Task: estimate the GAM result for Ga5AlP2As4 (R3, rhombohedral) (+3.6% axial strain along [1-100] at fixed cross-section).
Answer: E(ε) − E(0) 10.45 meV per atom and stress along the uniaxial loading direction (positive for tension) 4.038 GPa

Task: estimate the PET-OMat-S (machine-learned potential) result for NaLiAg2HfS4 (P-42m, tetragonal) (-2% (001) biaxial strain).
Answer: E(ε) − E(0) 4.448 meV per atom and avg. in-plane stress (+ = tension) -1.471 GPa

Task: estimate the HSE06 hybrid DFT result for SrCaMn4Ge4 (Cmmm).
Answer: DOS near EF (about ±0.2 eV) 0.293 states/eV per atom, spin polarisation in the vicinity of the Fermi level -34.03 % and maximum local spin moment 4.315 μ_B

Q: What does HSE06 hybrid DFT give for ordered Al1.25Ga0.75O3 (P1, triclinic) (remark: doubtful: the cell isn't fully relaxed)?
A: The V/N is 8.6 Å³/atom.

Q: What does r2SCAN+rVV10 give for ZnTaF6 (P312) (remark: doubtful: a missing or small moment may come from starting with too little spin, or none)?
A: The DOS near EF (about ±0.2 eV) is 1.304 states/eV per atom.

Q: What does r2SCAN+SOC give for TiCrRu5Ir (Amm2, orthorhombic) (at 4 GPa)?
A: The V/N is 13.5 Å³/atom.

Task: estimate the DFT (PBEsol) result for Nb3CoAl3Ga2 (P-62m, hexagonal) (same cell size and shape as Nb3CoAl3Si2).
Answer: magnetization M 0.10 μ_B/atom

Q: What does r2SCAN meta-GGA give for CuAu-ordered CuInS2?
A: The V/N is 21.2 Å³/atom.
In the lab, CuInS2 (I-42d) shows a volume of 21.22 Å³/atom (diffraction).

Q: What does HSEsol give for Hf2MoAu (P4/mmm)?
A: The bulk modulus is 166 GPa.

Task: estimate the r2SCAN meta-GGA result for YAgSeS (P3m1) (-0.5% biaxial strain in the (0001) plane).
Answer: unit cell dimension a 4.083 Å, cell length c 20.50 Å, calculated density 5.181 g/cm³, mean NN distance 2.631 Å, shortest Se–neighbor distance in the first coordination shell 2.564 Å and longest center-to-vertex distance in the Se coordination polyhedron 2.897 Å

Q: What does HSE06 hybrid DFT give for L21 CrCo2Al ((001)-plane biaxial strain: +2%, cell clamped out of plane)?
A: The theoretical band gap is 0.00 eV.
Measurements on unstrained CrCo2Al (L2_1, Fm-3m) find a band gap of 0 eV (metallic, no gap).

Task: estimate the r2SCAN meta-GGA result for Au3PtGa4 (P4/mmm).
Answer: V/N 16.6 Å³/atom

Q: What does vdW-DF2 give for VAgGa (P4/nmm) (remark: doubtful: it includes the strain energy of another functional's geometry)?
A: The E_form is 0.10 eV atom⁻¹.

Task: estimate the optB88-vdW result for Rh3PtGa2 (P2/m).
Answer: DOS near EF (about ±0.2 eV) 0.746 states/eV per atom

Task: estimate the DFT-LDA result for YHgNS (R-3m) (remark: doubtful: it includes the strain energy of another functional's geometry).
Answer: E_form -0.91 eV atom⁻¹

Task: estimate the r2SCAN+rVV10 result for Pt2SSe2Te (P3m1).
Answer: E_form -0.41 eV atom⁻¹

Q: What does HSE06 hybrid DFT give for Pb3CdSe2Te2 (R-3m, rhombohedral)?
A: The V/N is 30.1 Å³/atom.

Task: estimate the r2SCAN+D3(BJ) result for Ca2CdI6 (C2/m, monoclinic).
Answer: directional harmonic mean hole mass ⟨1/mh*⟩⁻¹ 0.745 mₑ

Q: What does HSE06 hybrid DFT give for NaAg3Cl2I2 (C2, monoclinic) (remark: doubtful: it includes the strain energy of another functional's geometry)?
A: The E_form is -0.80 eV atom⁻¹.

Task: estimate the HSE06 hybrid DFT result for SrMgZnAgSi2 (Cm).
Answer: theoretical band gap 0.00 eV

Task: estimate the HSE06 hybrid DFT result for Ba2CaScSb2 (P-4m2, tetragonal).
Answer: stiffness matrix element C33 27.50 GPa, stiffness matrix element C44 5.24 GPa and νH 0.280

Task: estimate the HISS result for rutile-type OsO2 (+3.6% [110]/[001] shear strain).
Answer: DOS near EF (about ±0.2 eV) 0.119 states/eV per atom

Task: estimate the r2SCAN meta-GGA result for Ag2CuAsS4 (I-4).
Answer: E_form -0.21 eV atom⁻¹

Q: What does DFT (PBEsol) give for Cu2AuAsSe4 (I-42m, tetragonal) (remark: doubtful: the cell and its end members may not have kept one structure)?
A: The ΔH_mix relative to Cu3AsSe4 (I-42m) and Au3AsSe4 (I-42m) is -0.656 meV per atom.